L12 CrPt3 [Pm-3m] | optB88-vdW | cell volume per atom: 15 A^3/atom; vs observed: volume 14.52 Å³/atom (diffraction)
Mo2RhCoAl4 intermetallic [No. 166], at a pressure of 12 GPa | PBE | electronic density of states near the Fermi level (within about 0.2 eV): 1.175 states/eV per atom | degree of spin polarisation around E_F: -55.99 % | largest local magnetic moment (spin contribution): 0.884 μ_B
Hf4CN3 [No. 65], under uniaxial strain of +1.5% in the [010] direction, other dimensions fixed | PET-OMat-S (machine-learned potential) | strain energy: 3.907 meV/atom | σ (uniaxial, tension positive): 6.812 GPa
BaSrHfZrO6 [No. 131] | MS2 (remark: doubtful: it includes the strain energy of another functional's geometry) | heat of formation: -3.5 eV per atom
ordered W0.75Mo0.25Si2 [No. 12], -2.25% strain applied along the [100] axis | PBE | electronic density of states near the Fermi level (within about 0.4 eV): 0.123 states/eV per atom
ordered TlBr0.5Cl0.5 [No. 123] | PBEsol | modulus of rigidity (Hill average): 11.44 GPa | VRH Young's modulus: 30.26 GPa | c11: 43.14 GPa | c12: 21.97 GPa | c13: 20.04 GPa
Li2PbPBi [No. 99] | PET-OMAD-S (machine-learned potential) | cell volume per atom: 24 A^3/atom
ordered Zr0.5Hf0.5Fe2 [No. 216] | PET-OMat-S (machine-learned potential) | heat of formation: -0.3 eV per atom
ScGa2AlN4 [P-42m] | PBEsol | cell volume per atom: 12 A^3/atom
wurtzite AlN, -1.5% strain applied along the [11-20] axis | r2SCAN | calculated lowest direct bandgap: 4.834 eV; vs observed: unstrained AlN (P63mc): band gap 6.1 eV
TaNbW2Se8 [Pmm2], -0.8% biaxial strain in the (010) plane | rev-vdW-DF2 | cell volume per atom: 21 A^3/atom
titanium vanadium silicide TiVSi4 [No. 13] | CHGNet 0.3.0 (machine-learned potential) | cell volume per atom: 13 A^3/atom
hafnium zirconium titanium nitride HfZr2Ti2N5 [No. 71], +1% equibiaxial strain in (001) | PBEsol | cell volume per atom: 11 A^3/atom
high-temperature hexagonal CsCuCl3 [P63/mmc] | PBEsol+D3(BJ) | electronic density of states near the Fermi level (within about 0.2 eV): 0.839 states/eV per atom | degree of spin polarisation around E_F: -94.22 % | largest local magnetic moment (spin contribution): 0.532 μ_B; vs observed: CsCuCl3 (phase not stated): ordered moment 0.58 μB (for Cu, 4.2 K, neutron diffraction)
cadmium beryllium selenide CdBe5Se6 [No. 156] | PET-OMAD-S (machine-learned potential) | cell volume per atom: 19 A^3/atom
Ti2Ga [P63/mmc] | r2SCAN | cell volume per atom: 16 A^3/atom; vs observed: volume 16.15 Å³/atom (diffraction)
potassium lithium bismuth oxide KLiBi2O6 [No. 155], at a pressure of 9 GPa | PBEsol | lattice parameter a: 5.611 Å | unit-cell edge length c: 13.86 Å | ρ: 7.382 g/cc | average nearest-neighbor distance: 2.087 Å | shortest center-to-vertex distance in the K coordination polyhedron: 2.397 Å | longest K bond length in the first coordination shell: 2.397 Å
Sn2GeSiO8 [No. 10] | r²SCAN+D3(BJ) | electron band mass: 0.24 m_0
Au2AlSn intermetallic [No. 187] | SCAN (remark: doubtful: it includes the strain energy of another functional's geometry) | heat of formation: -0.4 eV per atom
ordered GaSe0.5S0.5, 2D form | PBEsol (remark: without LO-TO splitting) | highest Γ-point phonon frequency: 347 cm-1
ordered ZnS0.6Se0.4 [No. 160], +1.2% strain applied along the [1-100] axis | Stillinger-Weber (force field) | cell volume per atom: 21 A^3/atom
ordered Hf0.5Ti0.5Si2 [No. 38], -1.5% equibiaxial strain in (001) | PBE | longest Si bond length in the first coordination shell: 2.800 Å | strain component in the direction normal to (001): 1.301 %
SnGeSb4Te8 [No. 8], +1% strain applied along the [001] axis | PBEsol0 (remark: doubtful: the step to a band edge, which was taken from another method's bands, may not hold here) | calculated lowest direct bandgap: 1.206 eV
SrRuO2S [P4/mmm] | PBEsol | electronic density of states near the Fermi level (within about 0.2 eV): 0.668 states/eV per atom | degree of spin polarisation around E_F: 10.47 %
rock-salt HfN [No. 225] | r2SCAN | electronic density of states near the Fermi level (within about 0.2 eV): 0.293 states/eV per atom | ⟨v_F⟩: 11.22 10⁵ m/s | modulus of rigidity (Hill average): 168.6 GPa | VRH Young's modulus: 424.1 GPa | c11: 630.5 GPa | c12: 123.0 GPa; vs observed: shear modulus 202 GPa (cubic), Young's modulus 411 GPa (rock salt), C11 679 GPa (295 K, neutron scattering), C12 119 GPa (295 K, neutron scattering)
barium tungsten chromium oxide Ba2WCrO6 [No. 139] | r2SCAN | largest local magnetic moment (spin contribution): 3.570 μ_B
1T-NiTe2, -2% strain applied along the [0001] axis | PBE+D3(BJ) | lattice parameter a: 3.857 Å | unit-cell edge length c: 5.017 Å | ρ: 8.066 g/cc | average nearest-neighbor distance: 2.575 Å | shortest center-to-vertex distance in the Te coordination polyhedron: 2.575 Å | longest Te bond length in the first coordination shell: 2.575 Å; vs observed: unstrained NiTe2 (CdI2 type, P-3m1): a = 3.89, c = 5.286 Å (second preparation, X-ray powder diffraction); unstrained NiTe2 (melonite, P-3m1): density 7.72 g/cm³
KLiSe2 [P63/mmc] | SevenNet-0 (machine-learned potential) | cell volume per atom: 28 A^3/atom
monoclinic Li2MnO3, +0.8% strain applied along the [010] axis | CHGNet 0.3.0 (machine-learned potential) | cell volume per atom: 9 A^3/atom; vs observed: unstrained Li2MnO3 (C2/m): volume 8.24 Å³/atom (diffraction)
barium titanium ruthenium oxide Ba2TiRuO6 [No. 38] | PBE | longest Ba bond length in the first coordination shell: 2.874 Å
Mo3Ru6Ni intermetallic [No. 156], under uniaxial strain of +1.5% in the [1-100] direction, other dimensions fixed | PET-OMat-S (machine-learned potential) | strain energy: 3.632 meV/atom | σ (uniaxial, tension positive): 5.537 GPa
RbSrLaTeO6 [No. 216], at a pressure of 4.5 GPa | PBE | cell volume per atom: 15 A^3/atom